crystal  space group  system  experimental value  theory  remark  result
hcp iridium  -  -  -  PET-OMat-S (machine-learned potential)  -  lowest zone-centre optic mode frequency (negative when imaginary) 108.7 cm-1
cubic perovskite sodium metatantalate  -  strained +3% in shear between [110] and [001]  -  DFT (LDA)  -  effective mass of electrons 0.38 mₑ
AlBi₂SbTe₆  -  two-dimensional structure  -  DFT (PBEsol)  doubtful  electron affinity χ 4.21 eV
AlCuAg  P3m1  pressurized to 9 GPa  -  DFT (PBEsol)  -  lowest zone-centre optic mode frequency (negative when imaginary) 93.65 cm-1
Ni₂YSi₂  I4/mmm  pressurized to 2 GPa  Ni2YSi2 (I4/mmm) at ambient pressure: volume 14.97 Å³/atom (diffraction)  MACE-MPA-0 (machine-learned potential)  -  mean atomic volume 15.0 A^3/atom
ordered Cd₀.₅Zn₀.₅Se₀.₅Te₀.₅  P3m1  -4.5% [1-100] uniaxial strain, lateral dimensions fixed  -  PET-MAD-S 1.6 (machine-learned potential)  without LO-TO splitting  highest Γ-point phonon frequency 214 cm-1
FeRuTe₄  P2/m  +2% strain applied along the [010] axis  -  DFT (PBEsol)  -  energy relative to the unstrained structure 4.409 meV atom⁻¹; uniaxial stress (tension positive) 3.312 GPa
δ-TiH2  Fm-3m  -  -  DFT (PBE)  -  D(E) averaged from about 0.2 eV below to about 0.2 eV above E_F 0.584 states/eV per atom; mean magnitude of the group velocity on the Fermi surface 1.880 10⁵ m/s
GeInGaSe₄  I-4m2  -  -  DFT (PBE)  -  mean atomic volume 23.9 A^3/atom
ordered In₀.₅Ga₀.₅Se₀.₇₅Te₀.₂₅  P3m1  -4.5% equibiaxial strain in (0001)  -  PBE+D3(BJ)  -  out-of-plane strain ε_⊥ for the (0001) orientation 2.997 %
ZnPdPtCo  Pmm2  -2% equibiaxial strain in (100)  -  DFT (PBE)  -  DOS at E_F 0.905 states/eV per atom; mean magnitude of the group velocity on the Fermi surface 2.613 10⁵ m/s; spin polarisation near the Fermi level -71.34 %; maximum site-projected spin moment 1.957 μ_B; energy relative to the unstrained structure 10.69 meV atom⁻¹; mean in-plane stress (negative in compression) -6.122 GPa
Pt2Al3  P-3m1  at 4 GPa  -  DFT (PBE)  -  D(E) averaged from about 0.2 eV below to about 0.2 eV above E_F 0.173 states/eV per atom; free-carrier plasma energy averaged over all directions 5.463 eV; ab-plane unscreened plasma frequency 5.964 eV; ħω_p,c 4.289 eV; orientationally averaged ρλ figure of merit 16.92 10⁻¹⁶ Ω m²; basal-plane resistivity scaling figure of merit (ρ_0λ) 14.19 10⁻¹⁶ Ω m²
TaScSr₂O₆  R-3  -  -  DFT (PBEsol)  -  effective mass of electrons 0.73 mₑ
Li2TaNbO6  R3  -  -  LAK  -  mean atomic volume 10.9 A^3/atom
GeSi₂O₆  C2  -2.4% [001] uniaxial strain, lateral dimensions fixed  -  rigid-ion Morse (force field)  -  energy relative to the unstrained structure 2.081 meV atom⁻¹; uniaxial stress (tension positive) -2.080 GPa
Al₂Ga₂La  I4/mmm  -  -  DFT (PBE)  doubtful  D(E) averaged from about 0.2 eV below to about 0.2 eV above E_F 0.417 states/eV per atom
ordered Mg₀.₇₅Zn₀.₂₅O  C2/c  -  -  DFT (PBE)  -  formation energy per atom -2.37 eV/atom
Sn3SSeTe  P3m1  on the lattice of Pb3SSeTe  -  MS2  -  calculated lowest direct bandgap 0.357 eV
Ni₂Li₈Ge₃  R-3c  -  -  DFT (PBE)  -  mean atomic volume 14.1 A^3/atom
HgCs₂Se₂  Pbam  -  optical gap 3.0 eV (at an unstated temperature, by diffuse reflectance, on a powder)  DFT (PBE)  -  calculated lowest direct bandgap 1.980 eV
TiWO₄  I-4m2  pressurized to 20 GPa  -  optB88-vdW  -  calculated band gap 0.00 eV
wolframite-type ScTaO4  P2/c  +0.8% biaxial strain in the (100) plane  -  DFT (PBEsol)  -  mean atomic volume 11.6 A^3/atom
Hg5S4Se  I-4m2  -  -  PET-MAD-S 1.6 (machine-learned potential)  without LO-TO splitting  highest Γ-point phonon frequency 250 cm-1
ordered PbS₀.₅Se₀.₅  -  two-dimensional structure  -  DFT (PBEsol)  -  lattice parameter a 4.249 Å; lattice parameter b 4.254 Å; average distance from each atom to its closest neighbor 2.721 Å; vertical height h between the lowest and highest atoms 2.773 Å
BiNa₃Se₃  P2₁3  pressurized to 2 GPa  -  PBE+D3(BJ)  -  hole effective mass (harmonic mean over directions) 1.194 mₑ
Co₂RuTiSi₈  P2/m  pressurized to 4 GPa  -  DFT (r2SCAN)  -  calculated band gap 0.00 eV
2H-carborundum  -  +1.5% equibiaxial strain in (0001)  -  DFT (r2SCAN)  -  lowest zone-centre optic mode frequency (negative when imaginary) 270.8 cm-1
GeZrO₄  Cmmm  -  GeZrO4 (I41/a): bulk modulus 238 GPa (high-pressure angle-dispersive powder X-ray diffraction)  DFT (PBEsol)  -  bulk modulus 218 GPa
ordered Ge₀.₂₅Si₀.₇₅  P3m1  -  -  PW91  -  lowest zone-centre optic mode frequency (negative when imaginary) 86.99 cm-1
Co3NiSi8  I4/mmm  -  -  DFT (LDA)  -  D(E) averaged from about 0.4 eV below to about 0.4 eV above E_F 0.278 states/eV per atom
ordered W₀.₇₅Mo₀.₂₅O₃  P4  -  -  DFT (PBEsol)  doubtful  hole effective mass (harmonic mean over directions) 1.778 mₑ
PtGe  F-43m  -  PtGe (phase not stated): band gap 0 eV (a metal, no gap)  MS2  -  calculated band gap 0.00 eV